Task: estimate the PW91 result for CsCl-type MgAu.
Answer: density of states within about 0.2 eV of the Fermi level 0.289 states/eV per atom, mean Fermi velocity 13.37 10⁵ m/s, shear modulus (Hill average) 29.64 GPa, Young's modulus (Hill average) 79.42 GPa, elastic constant C11 101.5 GPa and elastic constant C12 73.33 GPa

Task: estimate the DFT (PBE) result for rhombohedral Lu$_{2}$FeAl$_{3}$ (R-3m).
Answer: density of states within about 0.2 eV of the Fermi level 0.785 states/eV per atom, spin polarisation near the Fermi level -23.51 % and largest spin moment on one atom 2.042 μB

Task: estimate the PBE+D3(BJ) result for monoclinic Bi$_{2}$Sb$_{2}$As$_{3}$Br$_{3}$ (Cm) (under uniaxial strain of -1.2% in the [010] direction).
Answer: density of states within about 0.2 eV of the Fermi level 0.257 states/eV per atom, energy relative to the unstrained cell 0.467 meV/atom and uniaxial stress, positive in tension -0.478 GPa

Task: estimate the DFT (PBE) result for cubic ZrMg$_{2}$ (Fd-3m) (lattice parameters set to CeMg$_{2}$ values).
Answer: density of states within about 0.2 eV of the Fermi level 1.901 states/eV per atom

Task: estimate the revPBE result for tetragonal WRu (P4/mmm).
Answer: density of states within about 0.2 eV of the Fermi level 0.955 states/eV per atom and mean Fermi velocity 6.203 10⁵ m/s

As measured, Ni3Fe (Pm-3m) has an ordered moment of 2.97 μB (for Fe, neutron diffraction).
Task: estimate the WC result for monoclinic Ni$_{3}$Fe (C2/m).
Answer: density of states within about 0.2 eV of the Fermi level 1.168 states/eV per atom, mean Fermi velocity 2.559 10⁵ m/s, spin polarisation near the Fermi level -71.34 % and largest spin moment on one atom 2.614 μB

Q: What does r2SCAN meta-GGA give for cubic CaMg$_{4}$Sc (F-43m) (lattice parameters set to CaMg$_{4}$Y values)?
A: The density of states within about 0.2 eV of the Fermi level is 0.755 states/eV per atom.

Q: What does RPBE give for LaYTi2S6 (Fm-3m)?
A: The density of states within about 0.2 eV of the Fermi level is 0.493 states/eV per atom.

Q: What does DFT-LDA give for monoclinic Ag$_{2}$In$_{2}$Sn (Cm)?
A: The density of states within about 0.2 eV of the Fermi level is 0.367 states/eV per atom.

Measurements on unstrained Fe0.5Ni0.5 (alloy, Fm-3m) find an ordered moment of 2.54 μB (single crystal, for Fe, 300 K, disordered, neutron scattering).
Q: What does DFT (PBEsol) give for L10 NiFe (P4/mmm) (+1.5% uniaxial strain along [001], other dimensions held)?
A: The density of states within about 0.2 eV of the Fermi level is 0.654 states/eV per atom, the mean Fermi velocity is 4.603 10⁵ m/s, the spin polarisation near the Fermi level is -44.19 % and the largest spin moment on one atom is 2.694 μB.

In the lab, Co0.5Pd0.5 (alloy, Fm-3m) shows an ordered moment of 1.97 μB (for Co, magnetic diffuse neutron scattering).
Task: estimate the DFT-LDA result for CoPd (P4/mmm).
Answer: density of states within about 0.2 eV of the Fermi level 1.256 states/eV per atom, mean Fermi velocity 3.298 10⁵ m/s, spin polarisation near the Fermi level -75.60 % and largest spin moment on one atom 1.906 μB

Q: What does WC give for Ti (Im-3m)?
A: The density of states within about 0.2 eV of the Fermi level is 2.151 states/eV per atom and the mean Fermi velocity is 3.121 10⁵ m/s.

Task: estimate the DFT (PBE) result for cubic MgLaHg$_{2}$ (Fm-3m) (under uniaxial strain of +2% in the [110] direction).
Answer: density of states within about 0.2 eV of the Fermi level 0.499 states/eV per atom, mean Fermi velocity 7.111 10⁵ m/s, energy relative to the unstrained cell 1.603 meV/atom and uniaxial stress, positive in tension 1.040 GPa

Task: estimate the rev-vdW-DF2 result for Pd2GeSi (Pmc21) (+3% biaxial strain in the (001) plane).
Answer: density of states within about 0.2 eV of the Fermi level 0.284 states/eV per atom

Task: estimate the DFT (PBEsol) result for tetragonal Cr$_{4}$MnFeB$_{4}$ (P4/m) (under uniaxial strain of +1.5% in the [001] direction).
Answer: density of states within about 0.2 eV of the Fermi level 0.794 states/eV per atom, spin polarisation near the Fermi level 7.79 %, largest spin moment on one atom 1.438 μB, energy relative to the unstrained cell 2.114 meV/atom and uniaxial stress, positive in tension 4.920 GPa

Task: estimate the WC result for antiperovskite Co$_{3}$SnC (FM state).
Answer: density of states within about 0.2 eV of the Fermi level 0.834 states/eV per atom, spin polarisation near the Fermi level -6.28 % and largest spin moment on one atom 0.500 μB